First-principles data

the tetragonal Sr₂ZrSnO₆(100) surface (space group P4/mbm, No. 127) (8.7 Å thick layer) was studied in r²SCAN, where its ionization potential (IP) equals 6.21 eV.
Within HSE06@PBE, a two-dimensional crystal of orthorhombic GeSe (N = 2 layers) is found to have an ionization potential (IP) of 4.77 eV. In the lab, GeSe (orthorhombic (GeS-type, Pnma)) shows an ionisation energy of 5.47 eV (photoemission).